Calculated properties

[r2SCAN+rVV10] Rb3AuGe4 (Pmmn): bulk modulus B_0 = 22 GPa
[DFT (r2SCAN)] Hf2ZrO3 (P-62m), non-spin-polarized: crystal density = 10.95 g cm⁻³, cohesive energy of the solid = 7.30 eV per atom, total DOS at the Fermi energy = 0.01 per eV per atom
[DFT (r2SCAN)] Mn4NiBi4 (P63/mmc): volume per atom = 22.0 Å^3/atom
[DFT (r2SCAN)] TbCuGe (P-6m2): crystal density = 8.40 g cm⁻³, decomposition energy ΔE_d (compound minus competing phases) = 46 meV per atom, total DOS at the Fermi energy = 0.54 per eV per atom
[r2SCAN+U] Li4V3O7 (P1): maximum on-site magnetic moment = 1.43 Bohr magnetons, spontaneous magnetization = 0.10 T, energy of the lowest non-ferromagnetic order relative to the ferromagnetic state = -27 meV per magnetic atom
[r2SCAN+rVV10] Rb2SbCl6 (Fm-3m): volume per atom = 28.2 Å^3/atom; vs observed: volume = 28.96 Å³/atom (293 K, diffraction)
[DFT (r2SCAN)] LuAlO3 (R3c): magnetic moment = 0.00 μB/atom
[a fit to the RPA's screening (on r2SCAN's bands)] K3BiBr6 (R3): range-separation parameter μ = 1.13 Å⁻¹
[DFT (r2SCAN)] Mn2V2O9 (C2/m): magnetic moment = 0.00 μB/atom
[DFT (PBE)] K2ScIO6 (Fm-3m): crystal density = 4.37 g cm⁻³, decomposition energy ΔE_d (compound minus competing phases) = 17 meV per atom, cohesive energy of the solid = 4.19 eV per atom
[r2SCAN+rVV10] RaBaSiS4 (Pnma): volume per atom = 26.9 Å^3/atom
[r2SCAN+rVV10 with independent particles and HSE06's gap] RbCuS (P6_3/mmc), gap: HSE06, wavelength: 589, thickness: 500: ε_∞ (IPA) = 5.18
[DFT (r2SCAN)] ScTi2CuB4 (Pmm2): G = 134 GPa, elastic modulus (E) = 322 GPa
[r2SCAN+rVV10] MnTi2S6 (P-3m1): splitting between majority- and minority-spin CBMs = 0.00 eV
[r2SCAN+rVV10] NaH2P3O6F6 (C2/c): crystal density = 2.08 g cm⁻³, cohesive energy of the solid = 4.54 eV per atom
[hybrid DFT (HSE06)] NaLaTa2O7 (I-4m2): computed band gap E_g = 3.85 eV